DFT results

monoclinic K2Hg3Pb2S8 (C2)
functional: rev-vdW-DF2
computed smallest direct gap: 1.170 eV

chalcopyrite cadmium silicon diarsenide (I-42d)
functional: PBEsol
computed smallest direct gap: 0.309 eV
measured: band gap 1.6 eV

Ge3Si3N8 (P31c), +2% biaxial strain in the (0001) plane
functional: PBEsol
computed smallest direct gap: 3.136 eV

hexagonal diamond (carbon), -0.8% biaxial strain parallel to (0001)
functional: PBE
computed smallest direct gap: 5.078 eV
measured: unstrained C (diamond, Fd-3m): smallest direct gap 7.3 eV (Γ25'v to Γ15c)

Sc3AlN4 (I4/mmm)
functional: r2SCAN
computed smallest direct gap: 0.768 eV

tetragonal AgBiCr2O8 (I-4), +1.8% [100]/[001] shear strain
functional: PBE
computed smallest direct gap: 1.325 eV

SrTiO3 (R3m)
functional: WC
computed smallest direct gap: 2.276 eV
measured: SrTiO3 (perovskite, Pm-3m): smallest direct gap 3.75 eV (ellipsometry)

GeSb2Te4, sheet, +3% biaxial strain in its plane
functional: MS2
computed smallest direct gap: 0.451 eV

rocksalt magnesium monosulfide, +2% biaxial strain parallel to (001)
functional: GW (G₀W₀@PBEsol)
computed smallest direct gap: 4.892 eV

CdZnS2 (P3m1), -3% biaxial strain in the (0001) plane
functional: HSEsol
computed smallest direct gap: 2.093 eV

ScCu2GaO4 (P-3m1), on the lattice of ScCu2InO4
functional: PBEsol
computed smallest direct gap: 0.629 eV

rhombohedral AuCu3O2 (R-3m), under 2.5 GPa
functional: GW (G₀W₀@PBE)
computed smallest direct gap: 1.018 eV

cubic calcium zirconium trioxide (Pm-3m), under 1.5 GPa
functional: HSE06@PBE
computed smallest direct gap: 5.661 eV

monoclinic ditantalum pentoxide (Cm), +1.5% [001]/[010] shear strain
functional: LAK
computed smallest direct gap: 3.875 eV
measured: unstrained Ta2O5 (Amm2): band gap 4.0 eV (powder, diffuse reflectance)

rhombohedral lanthanum indium oxide (R-3c), uniaxially strained by +2% along [0001]
functional: r2SCANh
computed smallest direct gap: 4.480 eV

tetragonal lead disulfide (I4/mcm), +1% biaxial strain parallel to (100)
functional: SCAN
computed smallest direct gap: 1.044 eV

cubic trisilicon tetranitride
functional: HSE06@PBE
computed smallest direct gap: 4.858 eV
measured: band gap 5.05 eV

monoclinic BaSnP2O8 (C2/m)
functional: HSEsol
computed smallest direct gap: 5.893 eV
measured: optical gap 3.65 eV (UV absorption edge, UV-Vis absorption)

trigonal HfGeSi2O8 (P3m1)
functional: r2SCAN
computed smallest direct gap: 4.775 eV

cubic Cs2RbInF6 (Fm-3m)
functional: LDA
computed smallest direct gap: 5.885 eV

monoclinic LiPSe2 (Cc), under biaxial strain of +2.4% in the (100) plane, other dimensions fixed
functional: WC
computed smallest direct gap: 1.111 eV

monoclinic ordered Zn0.75Hg0.25Se (Pm), -0.5% biaxial strain parallel to (010)
functional: HSE06@PBE
computed smallest direct gap: 1.518 eV

trigonal Ba2MgBr6 (P-3m1)
functional: WC
computed smallest direct gap: 3.547 eV

monoclinic iron arsenide sulfide (P2_1/c), -1.5% biaxial strain parallel to (001)
functional: AM05
computed smallest direct gap: 0.945 eV
measured: unstrained FeAsS (P21/c): band gap 0.78 eV